Simulation summary

[r²SCAN] CdHgTe2 (space group I-42d), (110) surface, 6.9 Å film: γ_surf = 0.23 J/m^2
[PET-OMat-S+D3(BJ) (machine-learned potential)] BiSbSe3 (space group #31): polycrystalline shear modulus in the Voigt-Reuss-Hill approximation = 15.83 GPa, Hill-averaged Young's modulus = 40.90 GPa, Poisson's ratio from the Hill-averaged bulk and shear moduli = 0.292
[r²SCAN] ZrTi3Mn2 (space group #123), substitutional vanadium on the Mn site, substitution level 1/8: unit cell dimension a = 3.052 angstrom, c-axis length = 10.27 angstrom, average bond length at the dopant site (8 nearest neighbors) = 2.672 angstrom, atomic volume change ΔΩ/Ω0 = 3.112 %
[GGA-PBEsol] chalcopyrite ZnSnP2 (space group I-42d), Pt substituting for Sn, 1 in 10: calculated energy gap between occupied and unoccupied states = 0.000 eV
[HSE] half-Heusler HfRhAs (space group #216), (110) surface plane, film 12.7 angstroms in thickness: calculated min. direct gap = 0.351 eV
[optPBE-vdW] SnGe2Si7 (space group #44): calculated widest band gap in the vicinity of the Fermi level = 0.275 eV, calculated energy gap between occupied and unoccupied states = 0.275 eV
[HISS] Hg3Zn3S4Se2 (space group Pmm2), Sb substituting for S (site 1 of 4), 1 in 8: max. atomic spin moment ms = 0.282 μ_B
[HSE] Y2IrNiAl (space group #44), neutral missing Ni atom (V_Ni), periodic cell with 30 atoms: average DOS within approximately ±0.4 eV of the Fermi level = 0.551 states/eV per atom
[EAM (force field)] Pt7Ag2 (space group P-31m) (remark: without LO-TO splitting): maximum zone-center phonon frequency (no LO-TO splitting) = 191 cm-1
[r²SCAN] BeHg3Se2Te2 (space group #25), neutral Hg-on-Te antisite (Hg_Te) (next to 4 Hg), periodic cell with 32 atoms: calculated widest band gap in the vicinity of the Fermi level = 0.642 eV, calculated energy gap between occupied and unoccupied states = 0.642 eV
[GGA-PBEsol] Cd2GeSe4 (space group #82), neutral interstitial Cd (Cd_i), 35-atom supercell, referenced to the pure elements: defect formation energy = 1.38 eV
[r2SCAN+rVV10] Ta5Fe (space group #12): net magnetization = 0.07 μ_B/atom
[WC] Cu4PbGeS4Se2 (space group #8): calculated bandgap = 0.00 eV
[LDA] MgSn3O4 (space group #107), atomically thin sheet, layer number N = 1 (remark: doubtful: differences from other cells or methods may come from unequal k-meshes, smearings or other settings): hole effective mass (harmonic mean over directions) = 2.531 m_e
[MACE-MPA-0 (machine-learned potential)] ZnAl2Se3Te (space group #1), neutral missing Al atom (V_Al) (site 2 of 2), 35-atom supercell, referenced to the pure elements: defect formation energy = 3.71 eV
[HISS] 4H-SnS2 (space group P63mc), Hf substituting for Sn, 12.5% Hf: calculated widest band gap in the vicinity of the Fermi level = 1.974 eV, calculated energy gap between occupied and unoccupied states = 1.974 eV; vs observed: undoped SnS2 (4-layer polytype, P63mc): band gap 2.22 eV (optical absorption)
[r²SCAN] La2FeSnO6 (space group #148), (11-20) surface plane, film 5.8 angstroms in thickness (remark: not the ground state): avg. NN distance rNN = 2.046 angstrom, z_max − z_min of the slab's atomic positions = 4.803 angstrom, smallest interatomic separation = 1.898 angstrom
[HSE] Ga5AlP4Sb2 (space group #25), substitutional Ge on the P site (Ge_P) (next to 4 Ga), substitution level 1/8: calculated widest band gap in the vicinity of the Fermi level = 0.463 eV, calculated energy gap between occupied and unoccupied states = 0.000 eV
[HSE] RuB, (10-10) film, about 12 Å thick, with C for the outermost B: calculated bandgap = 0.00 eV
[rev-vdW-DF2] ZrTiTe4 (space group C2/m), sheet, 1 layer (remark: doubtful): E_vac − EF = 5.02 eV
[TPSS] TiVGe (space group #139), neutral N interstitial defect (N_i), periodic cell with 30 atoms: average DOS within approximately ±0.4 eV of the Fermi level = 0.542 states/eV per atom
[DD-RSH-CAM] Mg2C3 (space group Pnnm), Sn substituting for Mg, 1 in 12: calculated widest band gap in the vicinity of the Fermi level = 2.620 eV, calculated energy gap between occupied and unoccupied states = 2.620 eV
[GGA-PBEsol] Mo4Rh8Co3Ni (space group #8): average DOS within approximately ±0.4 eV of the Fermi level = 0.839 states/eV per atom, spin polarisation of the electronic states near the Fermi level = -2.66 %, max. atomic spin moment ms = 0.741 μ_B, E_mix (ref. MoRh2Co and MoRh2Ni, both Amm2) = 1.211 meV per atom
[r²SCAN] HfTa3N6 (space group P21/m), neutral N vacancy (site 5 of 6), 40-atom cell: mean radial displacement of the defect's first coordination shell (positive outward) = -0.001 angstrom, max. displacement of host atoms = 0.297 angstrom